{"formula": "B3 beryllium telluride", "case": "uniaxial [111] strain of -2%", "xc": "mBJ", "me* [m_0]": 0.40}
{"formula": "rock-salt cesium hydride", "xc": "PBE", "me* [m_0]": 0.47}
{"formula": "AlYN₂", "sg": "#156", "xc": "PBEsol", "me* [m_0]": 0.25}
{"formula": "B₂AlN₃", "sg": "#119", "xc": "PBEsol+D3", "me* [m_0]": 0.43}
{"formula": "ScAuC", "sg": "P63mc", "xc": "revPBE", "me* [m_0]": 0.40}
{"formula": "HgGa2Se4", "sg": "I-4", "case": "on the lattice of HgGa2S4", "xc": "PBEsol", "me* [m_0]": 0.10}
{"formula": "orthorhombic iron disulfide", "case": "at p = 5 GPa", "xc": "LDA", "me* [m_0]": 1.42}
{"formula": "K₄ClF₃", "sg": "#221", "xc": "LAK", "me* [m_0]": 0.52}
{"formula": "wurtzite copper(I) iodide", "sg": "#186", "xc": "PW91", "me* [m_0]": 0.15, "measured": "CuI (cubic (Td)): electron mass 0.3 m_e (single crystal)"}
{"formula": "zinc oxide", "case": "at p = 2 GPa", "xc": "PBEsol", "me* [m_0]": 0.14, "measured": "ZnO (wurtzite, P63mc) at ambient pressure: electron mass 0.27 m_e"}
{"formula": "cadmium thiogallate (CdGa₂S₄)", "xc": "BLYP+D3(BJ)", "me* [m_0]": 0.22, "measured": "electron mass 0.21 m_e (single crystal, along c, 10 K, analysis of measured exciton spectra)"}
{"formula": "AgScO₂", "sg": "#194", "xc": "revTPSS", "me* [m_0]": 0.56}